First-principles data

1. Tl2HfBr6 in C2/m: HSE06 calculated smallest direct gap 4.187 eV
2. MgGeP<sub>2</sub>O<sub>8</sub> in C2/m, uniaxial strain ∥ [001]: -2%: PBEsol average volume per atom 10 Å³ per atom
3. Cu2ZnSnSe2Te2 in Fmm2: PBEsol bulk modulus B 59 GPa
4. AlBrI2 in P-1: r2SCAN+D3(BJ)+SOC enthalpy of formation -1.1 eV/atom
5. Sr5Mg in P-62m, on the lattice of Ca5Mg: PBEsol (remark: doubtful: the average over energy may be far from the value at the Fermi level itself, and can even change the other way) DOS near E<sub>F</sub> (about ±0.2 eV) 0.911 states/eV per atom
6. As<sub>2</sub>SSe<sub>2</sub> in Immm: PBEsol isotropic aggregate V<sub>S</sub> 2.365 km s⁻¹, Debye temperature from elastic wave velocities 282.1 K
7. ordered In<sub>0.5</sub>Ga<sub>0.5</sub>P<sub>0.75</sub>Sb<sub>0.25</sub> in Cmm2: MS1 average volume per atom 25 Å³ per atom
8. GeCu in P6<sub>3</sub>/mmc: HSE06 (remark: doubtful: it includes the strain energy of another functional's geometry) enthalpy of formation 0.1 eV/atom
9. NaInF<sub>2</sub>Cl<sub>2</sub> in P4/mmm: PET-MAD-S 1.6 (machine-learned potential) enthalpy of formation -2.2 eV/atom
10. YWN<sub>3</sub> in R3c: r2SCAN average volume per atom 12 Å³ per atom
11. Hf<sub>2</sub>ZrN in Immm, same cell size and shape as Hf<sub>2</sub>TiN: r2SCAN electron-phonon coupling strength λ 0.443, mean free path l<sub>e</sub> of conduction electrons at 300 K 5.183 nm
12. Ga<sub>3</sub>PAsSb in Imm2: PET-OMAD-S (machine-learned potential) average volume per atom 24 Å³ per atom
13. Zr<sub>3</sub>ZnN in Pm-3m: MS1 average volume per atom 17 Å³ per atom
14. Ga<sub>6</sub>AlAs<sub>7</sub> in I-4m2: PET-OMat-S (machine-learned potential) mean κ<sub>lat</sub> (T = 300 K) 22.20 W/m-K, κ<sub>L</sub> (⊥ c, 300 K) 25.55 W/m-K, average κ<sub>L</sub> at 300 K (isotopically pure) 22.52 W/m-K
15. YScSe2O6F2 in Pm: r2SCAN (remark: doubtful) effective mass of electrons 2.11 m₀
16. Ti<sub>4</sub>Co<sub>3</sub>Cu in Pmmm: optB88-vdW (remark: doubtful: it includes the strain energy of another functional's geometry) enthalpy of formation -0.3 eV/atom
17. Ti3Ge4Si2 in C222: HSE06 calculated band gap 0.0 eV
18. ordered Ba<sub>0.25</sub>Sr<sub>0.75</sub>O in Pm-3m, pressure: 6 GPa: PET-MAD-S 1.6 (machine-learned potential) mean κ<sub>lat</sub> (T = 300 K) 6.543 W/m-K, average κ<sub>L</sub> at 300 K (isotopically pure) 6.561 W/m-K
19. Sr<sub>2</sub>Sn<sub>3</sub>O<sub>8</sub> in C2/m: r2SCAN effective mass of electrons 0.36 m₀
20. ordered Mg<sub>0.2</sub>Cd<sub>0.8</sub>S in R3m, -1.2% isotropic strain within the (11-20) plane: PET-MAD-S 1.6 (machine-learned potential) total energy per atom referenced to zero strain 1.933 meV atom⁻¹, mean in-plane stress σ<sub>∥</sub> (positive = tensile) -1.004 GPa
21. trilithium niobate in I-42m: PBEsol average volume per atom 11 Å³ per atom; vs experiment: Li3NbO4 (C2/m): volume 9.48 Å³/atom (300 K, diffraction)
22. HfV<sub>3</sub>P<sub>2</sub> in I4mm, -0.75% isotropic strain within the (110) plane: PET-OMAD-S (machine-learned potential) average volume per atom 13 Å³ per atom
23. ordered Hf<sub>0.25</sub>Zr<sub>0.75</sub>AuAl in Imm2: MACE-MPA-0 (machine-learned potential) bulk modulus B 121 GPa
24. LaCu2Zn2 in I4/mmm, +2% biaxial strain in the (110) plane: AM05 average volume per atom 18 Å³ per atom